DFT results

L12 TiPd₃ in Pm3̄m, no. 221 was studied in r2SCAN meta-GGA, where its a-axis length equals 3.898 Å. Experimentally, it has a = 3.82 Å (diffraction).

Bi₄SnSiO₁₀ in Cm, no. 8 was studied in SOGGA (remark: doubtful: it includes the strain energy of another functional's geometry), where its formation enthalpy equals -1.62 eV per atom.

Rhodium-site copper in Rh₂Pd in I4/mmm, no. 139 (1 in every 18 substituted) was studied in HSE06 hybrid DFT, where its density of electronic states g(E) within roughly 0.4 eV on either side of the Fermi level equals 1.042 states/eV per atom.

Within GGA-PBEsol, oxygen-site chlorine (6-fold site) in K₃NO₃ in I4cm, no. 108 (1 in every 12 substituted) is found to have a substitutional energy of -1.01 eV.